With SevenNet-l3i5 (machine-learned potential), we obtain for tetragonal VWO5 [I4mm, no. 107] (remark: without LO-TO splitting) a highest Γ-point phonon frequency of 968 cm^-1.
With PW91, we obtain for 2H-SiGe (uniaxial strain ε = +1% along [1-100]) (remark: without LO-TO splitting) a highest Γ-point phonon frequency of 396 cm^-1. Experimentally, Si0.5Ge0.5 (diamond-type random alloy, Fd-3m) has a highest zone-centre phonon of 490 cm⁻¹ (film, 300 K, Raman scattering).
With PBE, we obtain for orthorhombic HfZr2TiO8 [Cmmm, no. 65] (ε_biax = -1% in the (001) plane) (remark: without LO-TO splitting) a highest Γ-point phonon frequency of 782 cm^-1.
Calculations on monoclinic Sc2Ti2O7 [C2/m, no. 12] (uniaxial strain ε = +1.5% along [100]) with PBEsol (remark: without LO-TO splitting) yield a highest Γ-point phonon frequency of 859 cm^-1.
Calculations on L10 iron platinum [P4/mmm, no. 123] (ε_biax = -1% in the (001) plane) with MEAM (force field) (remark: without LO-TO splitting) yield a highest Γ-point phonon frequency of 224 cm^-1.
Calculations on rhombohedral Ni3Cu3In2 [R-3m, no. 166] with PBE (remark: without LO-TO splitting) yield a highest Γ-point phonon frequency of 214 cm^-1.
Calculations on Cd5HgS3Se3 [P3m1] with MACE-MPA-0 (machine-learned potential) (remark: without LO-TO splitting) yield a highest Γ-point phonon frequency of 263 cm^-1.
With PET-OMat-S (machine-learned potential), we obtain for tetragonal CoAgAl2 [P4/mmm, no. 123] (ε_biax = -2.4% in the (001) plane) (remark: without LO-TO splitting) a highest Γ-point phonon frequency of 310 cm^-1.
Calculations on cubic RuTi [Pm-3m, no. 221] (using the RuAl cell parameters) with PBEsol (remark: without LO-TO splitting) yield a highest Γ-point phonon frequency of 268 cm^-1.
Calculations on α-molybdenum disilicide [I4/mmm, no. 139] (ε_biax = -0.75% in the (110) plane) with PBE (remark: without LO-TO splitting) yield a highest Γ-point phonon frequency of 437 cm^-1. Measurements on unstrained MoSi2 (I4/mmm) find a highest zone-centre phonon of 440 cm⁻¹ (Raman scattering).
Calculations on orthorhombic CdZn4SSe4 [Imm2, no. 44] with r²SCAN+D3(BJ) (remark: without LO-TO splitting) yield a highest Γ-point phonon frequency of 301 cm^-1.
Calculations on tetragonal SnCuO2 [P4mm, no. 99] with PBE+D3(BJ) (remark: without LO-TO splitting) yield a highest Γ-point phonon frequency of 531 cm^-1.
Calculations on tetragonal BaSrNb2O6 [P4/mmm, no. 123] with SevenNet-0 (machine-learned potential) (remark: without LO-TO splitting) yield a highest Γ-point phonon frequency of 630 cm^-1.
With PBE, we obtain for MgZnO2 [Pmn21] (-0.8% uniaxial strain along [001]) (remark: without LO-TO splitting) a highest Γ-point phonon frequency of 601 cm^-1.
With r²SCAN+rVV10, we obtain for trigonal Sn2S2SeTe [P3m1, no. 156] (remark: without LO-TO splitting) a highest Γ-point phonon frequency of 310 cm^-1.
With PBEsol, we obtain for a freestanding sheet of TaWMoS6 (isotropic in-plane strain of +1.2%) (remark: without LO-TO splitting) a highest Γ-point phonon frequency of 414 cm^-1.